AlIn$_6$P$_7$ [I-4m2]; LDA; hole conductivity effective mass (directional harmonic mean): 0.159 m0
Y$_2$InGaN$_4$ [P2/m]; GW (G0W0@PBE); calculated min. direct gap: 2.544 eV
ordered In$_{0.5}$Al$_{0.5}$N [P3m1], [0001] axis strained uniaxially by +1%; PBEsol (remark: without LO-TO splitting); highest Γ-point phonon frequency: 697 1/cm
BaPbZr2O6 [P4/mmm]; HSE06@PBE; calculated energy gap: 4.7 eV
Ga$_5$In$_3$TeSe$_7$ [Cm]; PBE+D3(BJ); electron band mass: 0.09 m0
KLaSn2O6 [I-42m]; HSE06@PBE; calculated min. direct gap: 3.367 eV
Ta$_5$As$_4$ [I4/m]; PET-OMAD-S (machine-learned potential); enthalpy of formation: -0.6 eV atom⁻¹
Ga$_4$N$_3$Cl$_3$, isolated sheet, uniaxial Δa/a$_0$ = -2%, with a the shortest lattice vector; HSE06@PBE (remark: doubtful); ionization potential (IP): 7.4 eV
zinc-blende MgS; r2SCAN0; calculated min. direct gap: 5.602 eV
TiO2(B) [C2/m], +1.6% biaxial strain in the (001) plane; Buckingham (force field); cell volume per atom: 12 Å^3/atom [expt.: unstrained TiO2 (P42/mnm): volume 10.41 Å³/atom (diffraction)]
CrMgO$_2$ [R-3m]; LDA (remark: not the ground state); net spin moment: 0.5 Bohr magnetons per atom
AlGa$_2$As$_3$ [Imm2], [010] axis strained uniaxially by -1.6%; PET-OMat-S (machine-learned potential) (remark: without LO-TO splitting); highest Γ-point phonon frequency: 351 1/cm